Q: What does DFT-r2SCAN give for YCo3P2 (space group Pmmn)?
A: The enthalpy of formation is -0.88 eV per atom.

Task: estimate the DFT-r2SCAN result for Sr4ZnSn8 (space group Pmm2).
Answer: enthalpy of formation -0.45 eV per atom

Q: What does r²SCAN+rVV10 give for Eu4OI6 (space group P6_3mc)?
A: The enthalpy of formation is -2.12 eV per atom.

Q: What does DFT-r2SCAN give for Hf4Ir5Zn (space group P4/mmm)?
A: The enthalpy of formation is -0.89 eV per atom.

Task: estimate the r²SCAN+U result for MgMnSnO4 (space group Imma).
Answer: enthalpy of formation -2.31 eV per atom

Task: estimate the DFT-r2SCAN result for TiMnRh4Zn2 (space group P4/mmm).
Answer: enthalpy of formation -0.67 eV per atom

Task: estimate the DFT-r2SCAN result for BaCoIrAs2 (space group I-4m2).
Answer: enthalpy of formation -0.69 eV per atom

Q: What does DFT-r2SCAN give for Zr3Fe3N (space group Fd-3m)?
A: The enthalpy of formation is -0.68 eV per atom.

Q: What does DFT-r2SCAN give for YMg11Cu (space group C2/m)?
A: The enthalpy of formation is -0.04 eV per atom.

Experiment gives LaZn4 (Cmcm) a formation enthalpy of -162 kJ/mol (give or take 0.031, at 298 K, by solution calorimetry in tin).
Q: What does DFT-r2SCAN give for LaZn4 (space group Cmcm)?
A: The enthalpy of formation is -0.37 eV per atom.

Task: estimate the DFT-r2SCAN result for ScHf3Rh12 (space group P4/mmm).
Answer: enthalpy of formation -0.74 eV per atom

Q: What does DFT-r2SCAN give for La8NiIn3 (space group P6_3mc)?
A: The enthalpy of formation is -0.45 eV per atom.

Q: What does r²SCAN+rVV10 give for K2ReBr4F2 (space group C2/m)?
A: The enthalpy of formation is -1.69 eV per atom.

Task: estimate the r²SCAN+rVV10 result for Cs3Sr2UTe6 (space group C2/m).
Answer: enthalpy of formation -1.48 eV per atom

Q: What does DFT-r2SCAN give for CrMnB (space group Fddd)?
A: The enthalpy of formation is -0.25 eV per atom.

Task: estimate the DFT-r2SCAN result for CaPd4In2Ga (space group R-3m).
Answer: enthalpy of formation -0.64 eV per atom

Q: What does DFT-r2SCAN give for CaRh6P4 (space group P-6m2)?
A: The enthalpy of formation is -0.92 eV per atom.

Q: What does DFT-r2SCAN give for BaAuInGe2 (space group I4mm)?
A: The enthalpy of formation is -0.49 eV per atom.

Task: estimate the r²SCAN+rVV10 result for C18H18N8NiO2 (space group P-1).
Answer: enthalpy of formation -0.07 eV per atom

Q: What does r²SCAN+rVV10 give for C10H8Cl2N2O3S2Sb2 (space group P-1)?
A: The enthalpy of formation is -0.23 eV per atom.

Q: What does r²SCAN+rVV10 give for Y5ZrBi6 (space group C2/m)?
A: The enthalpy of formation is -1.00 eV per atom.

Task: estimate the r²SCAN+rVV10 result for C13H8ClCuN5O (space group P2_1/m).
Answer: enthalpy of formation -0.09 eV per atom

Task: estimate the r²SCAN+rVV10 result for C15H13ClN2O (space group P21).
Answer: enthalpy of formation -0.09 eV per atom

Task: estimate the r²SCAN+rVV10 result for Tl3PmTb2S6 (space group C2/m).
Answer: enthalpy of formation -1.72 eV per atom